{"formula": "Cs3H2F", "sg": "Immm", "xc": "PET-MAD-S 1.6+D3(BJ) (machine-learned potential)", "heat of formation [eV/atom]": -1.15}
{"formula": "MgRh3In2", "sg": "P-3m1", "xc": "r2SCAN+D3(BJ)-ATM", "average DOS within approximately ±0.2 eV of the Fermi level [states/eV per atom]": 0.236}
{"formula": "L12 CoPt3", "xc": "PBEsol+DMFT", "long-time d-shell moment in the paramagnet (maximum over sites) [μB]": 1.760, "maximum equal-time d-shell moment [μB]": 1.986}
{"formula": "AgSn2Sb3", "sg": "Cc", "case": "neutral Sb vacancy (site 3 of 3), 36-atom cell, from the pure elements", "xc": "PBEsol", "formation energy E_f [eV]": 0.81}
{"formula": "FePd2Ni6", "sg": "C2/m", "xc": "EAM (force field)", "softest optical mode frequency at q = 0 (negative if unstable) [1/cm]": 121.4}
{"formula": "RbK2OCl", "sg": "P4/mbm", "xc": "MACE-MPA-0+D3(BJ) (machine-learned potential)", "C44 [GPa]": 10.67, "Poisson's ratio (Hill)": 0.281, "longitudinal wave speed cL in a polycrystal [km/s]": 4.020, "speed of sound (shear waves, polycrystal) [km/s]": 2.217, "Debye temperature from elastic wave velocities [K]": 242.9}
{"formula": "Hf4Zr4CN7", "sg": "Cm", "case": "neutral Zr vacancy (V_Zr) (site 3 of 4), 48 atoms per supercell, pure elements as reference", "xc": "r2SCAN", "formation energy E_f [eV]": 2.47}
{"formula": "Hf4RhPd", "sg": "Cmmm", "case": "(010) surface, 10.5 Å film", "xc": "r2SCAN+SOC", "remark": "doubtful: it includes the strain energy of another functional's geometry", "surface formation energy [J m⁻²]": 2.60}
{"formula": "Ca3Ag2Ge4", "sg": "C2/m", "case": "(010)-oriented surface, 8.7 Å thin film", "xc": "MACE-MPA-0 (machine-learned potential)", "surface formation energy [J m⁻²]": 0.76}
{"formula": "Cs2Li2SeS", "sg": "P-1", "xc": "PET-MAD-S 1.6 (machine-learned potential)", "Γ-point frequency of the computational cell's topmost phonon branch [1/cm]": 649.3, "alloy formation enthalpy from the Cmcm parent compounds CsLiSe and CsLiS [meV/atom]": 1.306}
{"formula": "Li2O", "sg": "Pnma", "case": "Se substituting for O, 1 in 16", "experimental value": "undoped Li2O (Fm-3m): band gap = 8.0 eV", "xc": "HSE06", "calculated largest spacing between adjacent energy levels near the Fermi level [eV]": 6.502, "calculated highest occupied to lowest unoccupied eigenvalue gap [eV]": 6.502}
{"formula": "ZrMo2SiC4", "sg": "P3m1", "xc": "r2SCAN", "average DOS within approximately ±0.2 eV of the Fermi level [states/eV per atom]": 0.321}
{"formula": "Nb2Te3", "sg": "P21/m", "case": "(010)-oriented surface, 7.2 Å thin film", "xc": "optPBE-vdW", "average DOS within approximately ±0.2 eV of the Fermi level [states/eV per atom]": 0.618}
{"formula": "MnCo3", "sg": "R-3m", "xc": "PBEsol+DMFT", "long-time d-shell moment in the paramagnet (maximum over sites) [μB]": 1.732, "maximum equal-time d-shell moment [μB]": 2.592, "effective mass enhancement": 2.385}
{"formula": "Cd5Zn3S6Te2", "sg": "R3m", "case": "neutral S vacancy (V_S) (site 5 of 6), 48 atoms per supercell, pure elements as reference", "xc": "r2SCAN+D3(BJ)", "remark": "doubtful: it includes the strain energy of another functional's geometry", "formation energy E_f [eV]": 3.09}
{"formula": "Sc4Pd5Ag", "sg": "P4/mmm", "case": "(110)-oriented surface, 4.7 Å thin film", "xc": "PET-OMat-S (machine-learned potential)", "surface formation energy [J m⁻²]": 1.08}
{"formula": "Zr5Pb3Te", "sg": "P63/mcm", "case": "Ta substituting for Zr (8-fold site), 1 in 20", "xc": "r2SCAN", "unit cell dimension a [Å]": 8.834, "c [Å]": 6.159, "mean dopant–neighbour distance over the 8 closest atoms [Å]": 3.095, "lattice volume change on a per-atom basis [%]": -0.742}
{"formula": "Ti3NbAl6Pt6", "sg": "Pmm2", "xc": "r2SCAN+D3(BJ)", "volume per atom [Å³/atom]": 15.1}
{"formula": "Cu2HfS3", "sg": "P21/m", "case": "(100)-oriented surface, 12.1 Å thin film", "xc": "PBEsol", "calculated Eg (direct) [eV]": 0.427}
{"formula": "La2FeZnC", "sg": "P4/mmm", "xc": "PBEsol", "B0 [GPa]": 94}
{"formula": "PtCu5Zn6", "sg": "Immm", "case": "(001)-oriented surface, 17.2 Å thin film", "xc": "SG4", "remark": "doubtful: it includes the strain energy of another functional's geometry", "surface formation energy [J m⁻²]": 1.61}
{"formula": "tetragonal potassium tetrahydroborate", "case": "(100)-oriented surface, 11.6 Å thin film", "xc": "HISS", "calculated Eg (direct) [eV]": 7.057}
{"formula": "Zr4RuRh", "sg": "P4/mmm", "case": "(101)-oriented surface, 12.5 Å thin film", "xc": "optB88-vdW", "calculated E_gap [eV]": 0.00}
{"formula": "Ca3Mg2Al", "case": "(110) surface slab, thickness of about 11 Å, with substitution of the outermost Ca by Sr", "xc": "PBEsol", "average DOS within approximately ±0.2 eV of the Fermi level [states/eV per atom]": 0.838}